Calculated properties

HfSiC2 (P63mc) by GGA-PBEsol -> m_e* 0.31 m_0
CoNi3Si8 (Cmmm), ε_[010] = -0.8%, uniaxial by r²SCAN -> cell volume per atom 12.7 Å³/atom
GdYBr6, 2D form by r²SCAN -> total magnetic moment per atom 0.88 Bohr magnetons per atom
SnGeSe2 (Pmn21), (010) in-plane biaxial strain of +1.6% by LDA -> cell volume per atom 24.2 Å³/atom
Ga2AlAs3 (Imm2) by PET-OMAD-S (machine-learned potential) (remark: without LO-TO splitting) -> ω_max(Γ) 347 cm^-1
BaCaZr2O6 (P4/mmm), on the lattice of SrCaZr2O6 by GGA-PBE -> nearest-neighbor distance averaged over all atoms 2.229 angstrom, mean Ba-site bond distance (CN = 12) 2.976 angstrom
RuIrCo (P3m1) by GGA-PBE (remark: doubtful: it includes the strain energy of another functional's geometry) -> enthalpy of formation 0.10 eV/atom
CrFeB4 (P-6m2) by GGA-PBEsol (remark: without LO-TO splitting) -> ω_max(Γ) 772 cm^-1
Pb2ZrHfO6 (R3m), +1.6% uniaxial strain along [0001] by LDA -> cell volume per atom 14.1 Å³/atom
IrPd2Au3 (C2/m) by GGA-PBEsol -> minimum distance from Au to its nearest neighbors 2.786 angstrom, maximum distance from Au to its first-shell neighbors 2.839 angstrom
litharge (PbO) by rev-vdW-DF2 (remark: without LO-TO splitting) -> ω_max(Γ) 396 cm^-1
KTe2O6 (Fd-3m) by SevenNet-0 (machine-learned potential) -> cell volume per atom 16.0 Å³/atom; vs measured: KTe2O6 (C2/m): volume = 14.34 Å³/atom (diffraction)